indium silver germanide In2Ag3Ge2 [C2/m] by DFT (LDA) (remark: doubtful: it relaxed to a cell whose proportions differ from the given one's by over 8%; without LO-TO splitting) => top optical phonon 176 cm-1
Suzuki-type Li6CoCl8 by DFT (PBE) => lattice constant a 10.28 Å, density 2.347 g/cm³, mean distance to the nearest neighbour 2.512 Å; vs measured: a = 10.275 Å (powder, X-ray diffraction)
LiAg2 [P-62m], -1.2% uniaxial strain along [1-100] by MACE-MPA-0 (machine-learned potential) => volume 16.8 Å³/atom
calcium magnesium platinum oxide CaMgPt6O8 [Pm-3], +3% (110) biaxial strain, out-of-plane dimension fixed by DFT (PBE) => energy relative to the unstrained cell 24.44 meV/atom, mean in-plane stress, positive in tension 10.19 GPa
B33 HfPt [Cmcm] by DFT (PBE) => density of states within about 0.2 eV of the Fermi level 0.487 states/eV per atom, mean Fermi velocity 4.187 10⁵ m/s
strontium iron zirconium oxide SrFe2ZrO6 [Imm2], +0.5% (001) biaxial strain by DFT (PBEsol) => longest distance from Fe to its first shell of neighbours 2.085 Å, strain normal to the (001) plane -0.378 %
Co-Cu compound Co2Cu [I4/mcm], at 6 GPa by DFT (PBE) => calculated band gap 0.00 eV
HfW2S3Se3, nanosheet, strained +1.5% along both in-plane axes by DFT (PBE) => calculated band gap 0.28 eV
fluorite cadmium fluoride [Fm-3m] by PET-OMat-S+D3(BJ) (machine-learned potential) => volume 13.5 Å³/atom; vs measured: volume = 13.03 Å³/atom (diffraction)
Zr-Zn compound Zr2Zn [I4/mmm] by DFT (PBE) => elastic constant C13 90.08 GPa, elastic constant C33 109.7 GPa, elastic constant C44 66.94 GPa, Drude plasma energy (mean over directions) 4.197 eV, Drude plasma energy (in the basal plane) 4.463 eV, Drude plasma energy (along c) 3.607 eV
Ni3Pd [Pm-3m], on the lattice of PdPt3 by DFT (PBEsol) (remark: doubtful) => mean Fermi velocity 1.842 10⁵ m/s
indium gallium aluminum oxide In2GaAlO6 [R3], -1.2% (0001) biaxial strain by DFT (PBEsol) (remark: doubtful) => hole mass (harmonic mean over directions) 1.797 m_e
CsAgF3 perovskite by DFT (r2SCAN) => density of states within about 0.2 eV of the Fermi level 0.213 states/eV per atom
TlSe-type InGaSe2 [I4/mcm], +1.5% (110) biaxial strain by DFT (r2SCAN) => strain normal to the (110) plane -1.216 %
hafnium vanadium sulfide HfVS4 [P-3m1] by PBE+D3(BJ) => lattice constant a 3.433 Å, lattice constant c 22.26 Å, density 5.228 g/cm³, mean distance to the nearest neighbour 2.449 Å, shortest distance from S to its first shell of neighbours 2.395 Å, longest distance from S to its first shell of neighbours 2.503 Å
CaMg [Imma] by PBE+D3(BJ) => volume 31.4 Å³/atom
NbMoCSi [Pmm2] by DFT (PBEsol) => lowest optical phonon at the zone centre (negative if imaginary) 114.0 cm⁻¹
ferroelectric lithium niobate [R3c], R3c before relaxation by SevenNet-l3i5 (machine-learned potential) => energy relative to the R-3c structure -30.11 meV/atom
lonsdaleite (carbon) [P63/mmc], +2% (0001) biaxial strain by DFT (PBEsol) (remark: doubtful) => energy relative to the unstrained cell 17.30 meV/atom
MgZnSnGeO6 [R3] by rigid-ion Morse (force field) => volume 10.6 Å³/atom
Mg2PCl [R3m] by vdW-DF-cx => volume 25.8 Å³/atom
In2PAs [P-4m2], ε_[001] = +2.25%, uniaxial by DFT (PBEsol) => lowest optical phonon at the zone centre (negative if imaginary) 59.08 cm⁻¹
Ge4S3Se5 [C2] by DFT (PBE) (remark: doubtful) => hole mass (harmonic mean over directions) 1.679 m_e
indium gallium aluminum antimonide In2GaAlSb4 [Cm] by DFT (LDA) (remark: doubtful: so small a gap may close between the k-points) => calculated band gap 0.09 eV
niobium zirconium tantalum oxide NbZrTa2O8 [P-4m2] by DFT (PBE) => density 8.740 g/cm³, mean distance to the nearest neighbour 2.129 Å, lattice constant a 3.566 Å, lattice constant c 10.07 Å, mean distance from the Nb site to its 4 nearest neighbours 2.190 Å
CsAlOS [Pmm2] by DFT (PBE) (remark: doubtful: the gap is so narrow that the bands may be crossed or inverted) => calculated smallest direct gap 0.492 eV
magnesium zinc sulfide MgZn4S5 [R3m], at 8 GPa by DFT (LDA) => change in volume -7.960 %
manganese aluminum boride MAB phase by DFT (PBEsol) => density of states within about 0.2 eV of the Fermi level 0.545 states/eV per atom, spin polarisation near the Fermi level 19.16 %, largest spin moment on one atom 0.356 μB; vs measured: ordered moment = 0.71 μB (for Mn, 1.6 K, neutron powder diffraction)
strontium lead yttrium oxide SrPbY4O8 [Amm2], at the lattice parameters of SrPbLa4O8 by hybrid DFT (HSE06) => calculated smallest direct gap 4.051 eV
PtP2SnSe6 [C2], uniaxial ε_[001] = +1%, ε_⊥ = 0 by DFT (PBE) => hole mass (harmonic mean over directions) 2.081 m_e
silicon phosphide, nanosheet by DFT (LDA) => ionization energy 5.95 eV
Sb4SeTe5 [Cm] by r2SCAN+rVV10 => hole mass (harmonic mean over directions) 0.167 m_e